First-principles data

Calculations on AlLi<sub>3</sub>P<sub>2</sub> in Ibam with DFT-HSE06 yield a computed min. direct gap of 2.432 eV and a harmonic average of the effective mass of holes over crystal directions of 0.440 m0. Measurements on AlLi3P2 (Cmce) find a band gap of 2.45 eV (powder, UV-Vis reflectance).
Calculations on Ga<sub>3</sub>In<sub>3</sub>SSe<sub>5</sub> in Cm with PBEsol+D3 yield a computed min. direct gap of 0.621 eV.
Calculations on Ga<sub>2</sub>S<sub>3</sub>TeTl<sub>2</sub> in P3m1 (at 0.5 GPa) with r2SCAN+D3(BJ) yield a computed min. direct gap of 0.404 eV.
Calculations on Ge<sub>5</sub>SSe<sub>2</sub>Te<sub>2</sub> in R3m with DFT-HSE06 yield a computed min. direct gap of 0.870 eV and a harmonic average of the effective mass of holes over crystal directions of 0.411 m0.